{"compound": "Hf3TiP4", "space_group": "P2/c, monoclinic", "method": "DFT (PBEsol)", "ΔH_f [eV per atom]": -1.26}
{"compound": "Al3B5N5As3", "space_group": "P3m1, trigonal", "method": "r2SCAN+rVV10", "ΔH_f [eV per atom]": -0.16}
{"compound": "Fe2CdSi", "space_group": "P4/mmm, tetragonal", "method": "DFT (r2SCAN)", "remark": "doubtful: it relaxed to a cell whose proportions differ from the given one's by over 8%", "ΔH_f [eV per atom]": 0.14}
{"compound": "Cu3Al2Sn", "space_group": "Amm2, orthorhombic", "method": "DFT (r2SCAN)", "ΔH_f [eV per atom]": 0.03}
{"compound": "C11H24Cl6In2Te2", "space_group": "P-1, triclinic", "method": "r2SCAN+D3(BJ)", "ΔH_f [eV per atom]": -0.38}
{"compound": "HfPdCuIn", "space_group": "F-43m", "method": "vdW-DF3-opt2", "ΔH_f [eV per atom]": -0.46}
{"compound": "Cd7S5SeTe", "space_group": "R3m, rhombohedral", "method": "DFT (r2SCAN)", "ΔH_f [eV per atom]": -0.63}
{"compound": "Al4SnSiTe2", "space_group": "I-4", "method": "PBEsol+D3(BJ)", "remark": "doubtful: it includes the strain energy of another functional's geometry", "ΔH_f [eV per atom]": 0.01}
{"compound": "Ga5AlP4Sb2", "space_group": "P3m1, trigonal", "method": "r2SCAN-L", "remark": "doubtful: it includes the strain energy of another functional's geometry", "ΔH_f [eV per atom]": -0.35}
{"compound": "CoNiAgAl3", "space_group": "I4/mmm, tetragonal", "system": "I4/mmm atomic arrangement with 100% mixed pairs", "method": "PET-OMat-S (machine-learned potential)", "ΔH_f [eV per atom]": -0.42}
{"compound": "Co2O", "space_group": "P-31m, trigonal", "method": "MS0", "remark": "doubtful: it includes the strain energy of another functional's geometry", "ΔH_f [eV per atom]": -0.48}
{"compound": "Ni3AuSn2", "space_group": "P6_3/mmc, hexagonal", "method": "mBEEF", "remark": "doubtful: it includes the strain energy of another functional's geometry", "ΔH_f [eV per atom]": -0.23}
{"compound": "kesterite Cu2CdGeSe4", "space_group": "I-4", "method": "WC", "remark": "doubtful: it includes the strain energy of another functional's geometry", "ΔH_f [eV per atom]": -0.24}
{"compound": "L12 AuCu3", "method": "DFT (PBEsol)", "ΔH_f [eV per atom]": -0.04, "measured": "formation enthalpy -28.45 kJ/mol (quoted from Orr)"}
{"compound": "GeSi8C3", "space_group": "P3m1", "method": "PET-OMAD-S (machine-learned potential)", "ΔH_f [eV per atom]": 0.30}
{"compound": "Hf4AlC3", "space_group": "P6_3/mmc, hexagonal", "method": "hybrid DFT (HSE06)", "remark": "doubtful: it includes the strain energy of another functional's geometry", "ΔH_f [eV per atom]": -0.99}